We ran MACE-MPA-0+D3(BJ) (machine-learned potential) on GaAl₂B₂As₅ (Imm2) (remark: without LO-TO splitting) and found that its top zone-centre optical mode is 457 1/cm.
We ran PET-MAD-S 1.6 (machine-learned potential) on InSb (P4/mmm) (at 1.5 GPa) (remark: without LO-TO splitting) and found that its top zone-centre optical mode is 134 1/cm. Experiment gives InSb (F-43m) at ambient pressure a highest zone-centre phonon of 179.5 cm⁻¹ (300 K, THz-TDS and far-FTIR reflectivity).
When MnFe₂CoB₂ (Cmm2) is calculated with SevenNet-l3i5 (machine-learned potential) (remark: without LO-TO splitting), the top zone-centre optical mode is 531 1/cm.
When MnZn (Pm-3m) is calculated with PBEsol (remark: not the ground state; without LO-TO splitting), the top zone-centre optical mode is 251 1/cm.
When ZrSiCSn (Pmm2) is calculated with PET-OMat-S (machine-learned potential) (remark: without LO-TO splitting), the top zone-centre optical mode is 783 1/cm.
When InAlSb₂ (R3m) ([0001] axis strained uniaxially by -1%) is calculated with SevenNet-0+D3(BJ) (machine-learned potential) (remark: without LO-TO splitting), the top zone-centre optical mode is 291 1/cm.
When Al₄P₃As (R3m) is calculated with PBE (remark: without LO-TO splitting), the top zone-centre optical mode is 448 1/cm.
We ran PBEsol on orthorhombic perovskite BaTiO₃ ([001] axis strained uniaxially by -1.5%) (remark: without LO-TO splitting) and found that its top zone-centre optical mode is 503 1/cm. As measured, unstrained BaTiO3 (Amm2) has a highest zone-centre phonon of 532 cm⁻¹ (Raman scattering).